Calculated properties

* Ni5Ag3 (Pmm2): r2SCAN formation energy per atom 0.29 eV atom⁻¹
* NpRh2Ge2 (I4/mmm): SevenNet-l3i5 (machine-learned potential) formation energy per atom -0.55 eV atom⁻¹
* BiSF (P63mc): rev-vdW-DF2 volume 21.7 Å^3/atom
* Ge4P5N3 (R3): r2SCAN ρ 4.789 g cm⁻³, avg. NN distance rNN 1.935 Å, a-axis lattice constant 7.864 Å, length of lattice vector c 9.465 Å, mean bond length between the Ge site and its 6 nearest neighbours 2.372 Å
* MgHg2Zn2Te5 (R3m), 36% unlike-species pairs, R3m ordering: r2SCAN volume 32.3 Å^3/atom
* Cs2PdIClBr2 (Pm): r²SCAN+rVV10 (remark: doubtful) electron effective mass m* 0.83 m₀
* Fe2Co2Al (R-3m): r2SCAN lowest optical phonon frequency at Γ (imaginary shown as negative) 213.9 1/cm
* double perovskite Ba2MnWO6 (Fm-3m): PBEsol (remark: not the ground state) ρ 7.497 g cm⁻³, avg. NN distance rNN 2.144 Å, a-axis lattice constant 8.143 Å, mean bond length between the Mn site and its 6 nearest neighbours 2.137 Å; vs lab value: a = 8.187 Å (cubic double perovskite, 2 K, neutron powder diffraction)
* Cd2Hg2S3Se (Pm), biaxial ε∥ = -0.75%, (010) plane: PBEsol0 computed smallest direct gap 1.479 eV
* BaSrSe2O8 (P-3m1), lattice fixed to that of BaSrS2O8: r2SCAN bulk modulus K 78 GPa
* Sn4SiGe3 (R3m), uniaxial strain ε = -1.5% along [0001]: GFN1-xTB (tight binding) energy difference ΔE with respect to the unstrained lattice 1.678 meV/atom, uniaxial stress (tension positive) -1.076 GPa
* rock-salt TiC (Fm-3m), +1% uniaxial strain along [110]: r2SCAN ρ 4.861 g cm⁻³, avg. NN distance rNN 2.162 Å, minimum first-shell distance around C 2.162 Å, largest C–ligand distance in the first coordination shell 2.175 Å, average transverse strain -0.212 %; vs lab value: unstrained TiC (fcc, Fm-3m): density = 4.93 g/cm³
* MnPd3Ni4 (I4/mmm): PBEsol volume 12.3 Å^3/atom
* MgPd6In (P4/mmm): HSE06 Poisson's ratio (Voigt–Reuss–Hill average) 0.424, longitudinal sound speed in the polycrystalline material 4.077 km/s, polycrystalline transverse sound velocity 1.481 km/s, Debye temperature from elastic constants 200.1 K
* LiBi (P6_3/mmc): PBEsol Fermi-surface average of vF 6.748 10⁵ m/s
* ZnCdHg4S2Se4 (Cm): r²SCAN0 computed electronic band gap 1.41 eV
* PtNi3Si2 (P-6m2), at 4.5 GPa: HSE06 D(E) averaged from about 0.2 eV below to about 0.2 eV above EF 0.330 states/eV per atom
* CrW3C2N2 (P-6m2): revTPSS reflectance R at λ = 589 nm 58.45 %, n(589 nm) 3.561, extinction coefficient κ (λ = 589 nm) 3.672, n(193 nm) 2.067, extinction coefficient κ (λ = 193 nm) 2.394
* C10H10Cl4N2Pt (C2/m), 3 GPa: HSE06+D3(BJ) (remark: without LO-TO splitting) highest-frequency Γ mode without LO–TO splitting 3300 1/cm
* BaSrMgGa2Sb4 (Cm): HSE06 computed electronic band gap 0.00 eV
* Mn6NiAl (Pm-3): r²SCAN+rVV10 volume 14.2 Å^3/atom
* Hf2SiGe (Pmc2_1): r2SCAN D(E) averaged from about 0.2 eV below to about 0.2 eV above EF 0.185 states/eV per atom
* Cu2HgSiS4 (Pmn21): SevenNet-l3i5 (machine-learned potential) formation energy per atom -0.40 eV atom⁻¹
* CuAgPO3 (Pc): GW (G0W0 from r²SCAN) computed smallest direct gap 2.035 eV